Calculated properties

We ran r2SCAN+D3(BJ) on Al$_{2}$Ga$_{6}$Te$_{3}$Se$_{3}$S$_{2}$ (Pm, No. 6) (pressurized to 4.5 GPa) and found that its average volume per atom is 23 Å³/atom.

When tungsten sulfide selenide (P$\bar{3}$m1, No. 164) (-1.2% uniaxial strain parallel to [1$\bar{1}$00]) is calculated with GFN1-xTB (tight binding), the average volume per atom is 18 Å³/atom.

Measurements on unstrained NaNO3 (R-3c) find a volume of 12.69 Å³/atom (diffraction). We ran r²SCAN on nitratine (nitrate of soda) (R$\bar{3}$c, No. 167) (-0.5% uniaxial strain parallel to [11$\bar{2}$0]) and found that its average volume per atom is 12 Å³/atom.

When Ge5Si3 (Cm) (+3% biaxial strain in the (001) plane) is calculated with Tersoff (force field), the average volume per atom is 23 Å³/atom.

We ran LDA on In$_{2}$PAs (P$\bar{4}$m2, No. 115) ((110) in-plane biaxial strain of +1.6%) and found that its average volume per atom is 26 Å³/atom.

We ran vdW-DF on NaCu$_{3}$O$_{2}$ (R$\bar{3}$m, No. 166) and found that its average volume per atom is 16 Å³/atom.

When CaIn$_{2}$ (P6$_{3}$/mmc, No. 194) is calculated with GGA-PBEsol, the average volume per atom is 26 Å³/atom.

When CaSrSn2O6 (P4/mmm) is calculated with r²SCAN, the average volume per atom is 13 Å³/atom.

When unstrained AlH3 (Pnnm) is measured, the volume is 9.52 Å³/atom (293 K, diffraction). When aluminium hydride (Pnnm, No. 58) (+1% uniaxial strain parallel to [100]) is calculated with RPBE, the average volume per atom is 10 Å³/atom.

When La$_{2}$MnSnO$_{6}$ (Fm$\bar{3}$m, No. 225) (pressurized to 10 GPa) is calculated with GGA-PBE, the average volume per atom is 13 Å³/atom.

When In$_{5}$PAs$_{4}$ (I$\bar{4}$, No. 82) (-2% uniaxial strain parallel to [100]) is calculated with PET-MAD-S 1.6+D3(BJ) (machine-learned potential), the average volume per atom is 27 Å³/atom.

We ran SevenNet-l3i5 (machine-learned potential) on CrCoBr$_{4}$ (Cmmm, No. 65) (pressurized to 4 GPa) and found that its average volume per atom is 23 Å³/atom.

When TiSSe (P$\bar{3}$m1, No. 164) is calculated with PBE+D3(BJ), the average volume per atom is 19 Å³/atom.

When 2H-SnS2 (P-3m1) (at 6 GPa) is calculated with LDA, the average volume per atom is 20 Å³/atom.

Experimentally, unstrained SrF2 (Fm-3m) has a volume of 15.54 Å³/atom (diffraction). When cubic SrF2 (Fm-3m) (+0.5% biaxial strain in the (110) plane) is calculated with r²SCAN, the average volume per atom is 16 Å³/atom.

When LiFe$_{6}$Ge$_{3}$Si (R3m, No. 160) (-1.2% uniaxial strain parallel to [0001]) is calculated with GGA-PBE, the average volume per atom is 13 Å³/atom.

When Hf$_{2}$SiGe (Pmmm, No. 47) is calculated with r²SCAN, the average volume per atom is 18 Å³/atom.

When Pd$_{8}$In$_{3}$Sn (P$\bar{6}$m2, No. 187) is calculated with MACE-MPA-0 (machine-learned potential), the average volume per atom is 17 Å³/atom.

We ran GGA-PBE on Ga$_{5}$AlN$_{6}$ (P31m, No. 157) (-1% uniaxial strain parallel to [11$\bar{2}$0]) and found that its average volume per atom is 12 Å³/atom.

When GeSiO$_{4}$ (Pmma, No. 51) is calculated with rigid-ion Morse (force field), the average volume per atom is 19 Å³/atom.

We ran GGA-PBE on Sr2NiCoO6 (P4/mmm) (-2.4% biaxial strain in the (100) plane) and found that its average volume per atom is 11 Å³/atom.

We ran PET-OMat-S (machine-learned potential) on Ga$_{4}$AsSb$_{3}$ (P$\bar{4}$3m, No. 215) and found that its average volume per atom is 28 Å³/atom.

When unstrained Co3S4 (Fd-3m) is measured, the volume is 14.91 Å³/atom (diffraction). We ran MACE-MPA-0 (machine-learned potential) on Co3S4 (Fd-3m) (+1.5% uniaxial strain along [001]) and found that its average volume per atom is 14 Å³/atom.

When β-cobalt monoaluminide (+4.5% uniaxial strain parallel to [111]) is calculated with GGA-PBEsol, the average volume per atom is 12 Å³/atom.